[r2SCAN+rVV10] magnesium ditantalate (Pbcn, No. 60): volume per atom = 11.1 Å3/atom [measured: MgTa2O6 (P42/mnm): volume 11.38 Å³/atom (diffraction)]
[DFT (r2SCAN)] Co3Rh4ZnAl4 (P4/mmm): volume per atom = 12.7 Å3/atom
[DFT (r2SCAN)] InW₂N₅ (Pbam, No. 55): volume per atom = 15.1 Å3/atom
[r2SCAN+rVV10] CdZn₂TeSe₂ (Cc, No. 9): volume per atom = 26.0 Å3/atom
[r2SCAN+U] sodium nickel orthophosphate (Fdd2, No. 43): volume per atom = 10.8 Å3/atom
[DFT (r2SCAN)] Y₂Zn₂TaN₅ (P1, No. 1): volume per atom = 13.4 Å3/atom
[r2SCAN+rVV10] YCu5S4 (P-31m): volume per atom = 16.6 Å3/atom
[DFT (r2SCAN)] Ta₄Mn₅CoAl₂ (P4̄m2, No. 115): volume per atom = 13.6 Å3/atom
[r2SCAN+U] TiW2O6 (P-1): volume per atom = 11.3 Å3/atom
[r2SCAN+U] Cu₃Mg₂OsO₆ (C2/m, No. 12): volume per atom = 11.6 Å3/atom
[DFT (r2SCAN)] Pb₇C₂ (P1̄, No. 2): volume per atom = 26.6 Å3/atom
[DFT (r2SCAN)] FeTeSe (Pmn2₁, No. 31): volume per atom = 22.3 Å3/atom
[r2SCAN+rVV10] HoGaBr₆ (C2/c, No. 15): volume per atom = 35.6 Å3/atom
[r2SCAN+rVV10] Bi2Se3 (Fddd): volume per atom = 30.7 Å3/atom [measured: Bi2Se3 (R-3m): volume 28.38 Å³/atom (diffraction)]
[DFT (r2SCAN)] Cs12Ag2S5 (I4/mmm): volume per atom = 44.7 Å3/atom
[DFT (r2SCAN)] Fe₆Be₆Al (R3̄m, No. 166): volume per atom = 10.0 Å3/atom
[DFT (r2SCAN)] Zr4PtSi4 (Amm2): volume per atom = 17.2 Å3/atom
[r2SCAN+rVV10] CrPoI (P2₁/m, No. 11): volume per atom = 30.7 Å3/atom
[DFT (r2SCAN)] Ca₂GaSnN₃ (P2₁/c, No. 14): volume per atom = 14.9 Å3/atom
[r2SCAN+rVV10] Pt₂ScInTe₅ (P1̄, No. 2): volume per atom = 26.8 Å3/atom
[DFT (r2SCAN)] Mg₂MnNi₃ (R3̄m, No. 166): volume per atom = 13.7 Å3/atom
[r2SCAN+rVV10] Cu6InP3 (P4/mmm): volume per atom = 15.4 Å3/atom
[DFT (r2SCAN)] Fe2Al7Si2 (P21/c): volume per atom = 14.2 Å3/atom
[r2SCAN+rVV10] Ho2(SO4)3 (P2/c): volume per atom = 12.8 Å3/atom
[DFT (r2SCAN)] Sc₃RhB₂ (Pmmm, No. 47): volume per atom = 14.7 Å3/atom
[DFT (r2SCAN)] GeIrO₃ (Pm, No. 6): volume per atom = 10.3 Å3/atom
[r2SCAN+rVV10] ZrZnBi2 (Pmmn): volume per atom = 23.9 Å3/atom
[DFT (r2SCAN)] SrNb (Cmcm, No. 63): volume per atom = 31.5 Å3/atom
[DFT (r2SCAN)] TiBe₃O (P3, No. 143): volume per atom = 9.5 Å3/atom
[DFT (r2SCAN)] rock-salt LiBr (Fm-3m): volume per atom = 20.6 Å3/atom [measured: volume 20.81 Å³/atom (diffraction)]
[DFT (r2SCAN)] Cs₃TmSb₂ (Ibam, No. 72): volume per atom = 50.3 Å3/atom
[DFT (r2SCAN)] vaterite-type YBO3 (C2/c): volume per atom = 10.9 Å3/atom [measured: YBO3 (Cmcm): volume 10.89 Å³/atom (diffraction)]